crystal	symmetry	theory	remark	result	lab value
Ba3NiTa2O9	P-3m1	RPBE	-	electronic permittivity 5.27	-
Bi4Si3O12	I-43d	PBE0	-	elastic constant C33 131 GPa; elastic constant C44 53.1 GPa; elastic constant C66 53.1 GPa	-
Ba3V2O8	R-3m	vdW-DF-cx	-	volume 15.6 Å³/atom	volume 15.79 Å³/atom (diffraction)
Mn2ZnAs2	P-3m1	vdW-DF3-opt2	in its own antiferromagnetic order	net moment 0.00 μB/atom	-
NaBaP3O9	P2_12_12_1	revPBE+D3	-	calculated band gap 5.68 eV	-
RbClO3	R3m	r2SCAN	-	energy of formation -0.81 eV/atom	formation enthalpy -93.8 kcal/mol (298 K)
covellite CuS	P63/mmc	HSE06	the same as without the splitting, since it is a metal in HSE06	highest phonon at Γ with LO-TO splitting 511 cm⁻¹	-
hexagonal TaB2	-	revPBE	-	bulk modulus 296 GPa	bulk modulus 336.3 GPa (AlB2-type hexagonal, powder, equation of state from high-pressure X-ray diffraction)
LaAuSb2	P4/nmm	vdW-DF3-opt2	-	volume 25.9 Å³/atom	volume 25.66 Å³/atom (diffraction)
La2Zr2O7	Fd-3m	r2SCAN	-	volume 14.4 Å³/atom	volume 14.26 Å³/atom (diffraction)
pyrochlore AgSbO3	-	vdW-DF-cx	-	lattice constant a 10.320 Å	a = 10.25 Å
alpha-Bi2Se3	-	OFR2	-	energy of formation -0.41 eV/atom	formation enthalpy -33.5 kcal/mol, or -0.291 eV/atom (298 K, high-temperature calorimetry)
M-type hexaferrite SrFe12O19	-	r²SCANh	-	lattice constant a 5.865 Å; lattice constant c 22.954 Å	a = 5.864, c = 23.03 Å (M-type hexagonal ferrite)
tetragonal spinel Mn3O4	-	r2SCAN	-	spin moment of Mn 3.92 μB	ordered moment 3.78 μB (hausmannite, for Mn, 29 K, tetrahedral A site)
BiO(IO3)	Pca21	HSEsol	-	lattice constant a 5.575 Å; lattice constant b 11.007 Å; lattice constant c 5.660 Å	a = 5.658, b = 11.039, c = 5.748 Å (296 K, diffraction, on the paper's own axes)
CaCl2-type CaBr2	Pnnm	r²SCANh	-	volume 33.0 Å³/atom	volume 32.74 Å³/atom (diffraction)